DFT results

* thortveitite-type Ge2In2O7 (C2/m, no. 12), under uniaxial strain of -0.8% in the [100] direction: HSE06@PBE computed smallest direct gap 3.502 eV [experiment: unstrained Ge2In2O7 (C2/m): band gap 4.43 eV]
* Cu2InGaO4 (copper indium gallium oxide) (Pmma, no. 51): DFT-LDA computed smallest direct gap 0.230 eV
* AlBInN3 (P21, no. 4), under uniaxial strain of -1.2% in the [010] direction: HSE06@PBE computed smallest direct gap 3.776 eV
* O2Sc2Se (I4/mmm, no. 139), P = 6 GPa: GW (G0W0 from PBE) computed smallest direct gap 3.552 eV
* wurtzite CdS: DFT (r2SCAN) computed smallest direct gap 1.615 eV [experiment: band gap 2.58 eV (at 1.3 K)]
* rutile GeO2 (P42/mnm), -4.5% uniaxial strain along [001]: GW (G0W0 from PBE) computed smallest direct gap 4.024 eV [experiment: unstrained GeO2 (rutile, P42/mnm): band gap 4.68 eV]
* ordered Ge0.5Sn0.5O2 (P21, no. 4): DFT-LDA computed smallest direct gap 2.200 eV
* LuScAl2O6 (lutetium scandium aluminum oxide) (R3, no. 146): DFT (PBEsol) computed smallest direct gap 4.860 eV
* cubic SrTiO3 (Pm-3m), +2.4% biaxial strain in the (001) plane: DFT (PBEsol) computed smallest direct gap 2.094 eV [experiment: unstrained SrTiO3 (cubic perovskite, Pm-3m): smallest direct gap 3.77 eV (single crystal, 300 K, spectroscopic ellipsometry)]
* O2Si (C2/c, no. 15): HSE06@PBE computed smallest direct gap 7.404 eV [experiment: O2Si (P42/mnm): optical gap 8.75 eV (single crystal, 290 K, optical absorption threshold)]
* Al3As2Sb (P3m1, no. 156): GW (G0W0 from PBE) computed smallest direct gap 1.173 eV
* cubic KO3Ta: revTPSS computed smallest direct gap 2.778 eV [experiment: smallest direct gap 4.15 eV (295 K, spectroscopic ellipsometry)]
* ordered Ga0.5Al1.5O3 (R-3, no. 148), (0001) biaxial strain, ε = -1%: PBE0@PBE computed smallest direct gap 7.268 eV [experiment: Ga0.5Al1.5O3 (alloy, R-3c): band gap 7.88 eV (film, XPS energy-loss onset)]
* K2Si2O5 (I41/a), +2% biaxial strain in the (110) plane: PBE0@PBE computed smallest direct gap 6.892 eV
* GeHfO8TiZr (I-4, no. 82), (001) biaxial strain, ε∥ = +3%, ε⊥ = 0: DFT (PBE) computed smallest direct gap 3.134 eV
* Al2O3 (aluminum oxide) (Fdd2, no. 43): HSE06@PBE computed smallest direct gap 6.163 eV [experiment: Al2O3 (α (sapphire), R-3c): band gap 8.8 eV]